DFT results

Crystal & Symmetry & Case & Theory & Remark & Result & experiment \\
\hline
V$_{5}$Ge & Cmmm & on the lattice of V5Sn & r2SCAN meta-GGA & - & DOS near E$_{F}$ (about ±0.2 eV) 0.888 states/eV per atom & - \\
Bi$_{4}$P$_{2}$Se$_{3}$ & P$\bar{3}$m1 & - & rVV10 & - & VRH shear modulus G 28.73 GPa; Young's modulus (Voigt–Reuss–Hill average) 71.04 GPa; elastic constant C$_{11}$ 99.66 GPa; elastic constant C$_{12}$ 25.28 GPa; elastic constant C$_{13}$ 27.63 GPa; elastic constant C$_{33}$ 56.76 GPa & - \\
CdHg$_{2}$In$_{3}$Sb$_{3}$S$_{3}$ & Cm & - & AM05 & - & mean atomic volume 30.7 Å³ per atom & - \\
LaAl$_{2}$Si$_{2}$ & P$\bar{3}$m1 & +3% biaxial strain in the (0001) plane, other dimensions held & r2SCAN meta-GGA & - & nearest-neighbor distance averaged over all atoms 2.666 Å; shortest center-to-vertex distance in the Si coordination polyhedron 2.538 Å; longest center-to-vertex distance in the Si coordination polyhedron 2.586 Å & - \\
rhombohedral perovskite LaCuO$_{3}$ & - & - & r2SCAN meta-GGA & - & a 5.487 Å; c-axis lattice parameter 13.18 Å; mass density 7.263 g/cc; nearest-neighbor distance averaged over all atoms 2.052 Å & a = 5.499, c = 13.217 Å (diffraction) \\
CaSb$_{2}$S$_{3}$O & Cm & - & r2SCAN meta-GGA & - & calculated electronic band gap 1.76 eV & - \\
Zr$_{2}$TiNbGe$_{2}$ & P$\bar{4}$m2 & - & BEEF-vdW & doubtful: it includes the strain energy of another functional's geometry & formation energy -0.70 eV/atom & - \\
Ca2SeTe & P4/mmm & - & rSCAN & - & mean atomic volume 29.5 Å³ per atom & - \\
Al$_{6}$PAs$_{2}$Sb$_{3}$ & P3m1 & - & r2SCAN meta-GGA & - & calculated lowest direct bandgap 0.725 eV & - \\
Ti4WCu3 & P4/mmm & - & r2SCAN meta-GGA & - & lowest zone-center optical phonon frequency (negative if imaginary) 73.07 cm⁻¹ & - \\
TiPd$_{4}$ & I4/m & - & DFT-LDA & - & DOS near E$_{F}$ (about ±0.2 eV) 1.020 states/eV per atom & - \\
KLiCdS$_{2}$ & P3m1 & - & PBEsol+D3(BJ) & - & calculated lowest direct bandgap 1.487 eV & - \\